Computed values

- rock-salt KF: LDA calculated smallest direct gap 6.389 eV; vs lab value: band gap 10.7 eV (rocksalt)
- Ga₅P₃As₂ in I4̄m2: PET-OMAD-S+D3(BJ) (machine-learned potential) volume 20 Å³/atom
- In₈Te₃Se₃S₂ in P3m1, [11̄00]–[0001] shear strain: +1.5%: PBE+D3(BJ) mean distance to the nearest neighbour 2.701 Å, shortest distance from S to its first shell of neighbours 2.589 Å, longest distance from S to its first shell of neighbours 2.595 Å
- GaBAsSb in R3m: PET-OMat-S (machine-learned potential) volume 21 Å³/atom
- RuOS in Pmn21: PBE mean electron mass 0.55 m_e
- Mg₂GeSiO₆ in R3: PBE mean electron mass 0.40 m_e
- ScTaO4 in Cmmm: optB88-vdW volume 12 Å³/atom
- SnCdO₃ in R32, +2.25% uniaxial deformation along [11̄00]: r2SCAN+D3(BJ) mean electron mass 0.18 m_e
- hexagonal ReB₂ in P6₃/mmc, +1% uniaxial deformation along [11̄00]: LDA density of states within about 0.2 eV of the Fermi level 0.213 states/eV per atom
- NiCo₂Si₆ in I4/mmm, +2% uniaxial deformation along [110]: PBE mean transverse strain -0.744 %
- TiGeO₄ in Cmmm, biaxially strained by +0.8% in the (001) plane: rigid-ion Morse (force field) energy relative to the unstrained cell 1.750 meV/atom, mean in-plane stress, positive in tension 3.482 GPa
- Al5Co2MnNi2 in P4/mmm: PBEsol volume 12 Å³/atom
- Pt₇Li in Fm3̄m: PET-OMat-S (machine-learned potential) volume 15 Å³/atom; vs lab value: volume 14.41 Å³/atom (diffraction)
- NbAs in I4₁md, biaxially strained by +2% in the (110) plane: PW91 calculated band gap 0.0 eV; vs lab value: unstrained NbAs (I41md): band gap 0 eV (a metal, no gap)
- NbTa₂K₃O₉ in P4/mmm, biaxially strained by +1% in the (110) plane: MACE-MPA-0 (machine-learned potential) energy relative to the unstrained cell 2.759 meV/atom, mean in-plane stress, positive in tension 3.303 GPa
- SiO2 in P6222: WC energy relative to the P41212 structure 9.75 meV/atom